Computed values

| Crystal | Space group | Functional | Result | experiment |
|---|---|---|---|---|
| K₃Ta₂AsSe₁₁ | Cc, #9 | rVV10 | volume 28.4 Å3/atom | volume = 27.78 Å³/atom (diffraction) |
| dhcp La | P63/mmc | GGA-PBEsol | elastic stiffness constant C33 60.1 GPa; elastic stiffness constant C44 15.8 GPa; elastic stiffness constant C66 17.9 GPa | - |
| C15 YIr₂ | Fd-3m, #227 | revTPSS | heat of formation -0.74 eV atom⁻¹ | formation enthalpy = -178.2 kJ/mol (powder, direct synthesis calorimetry at 1473 K) |
| D022 TaPd₃ | I4/mmm, #139 | B3LYP | a-axis length 3.948 Å; cell parameter along the c axis 8.108 Å | a = 3.89 Å (TiAl3 type (DO22)) |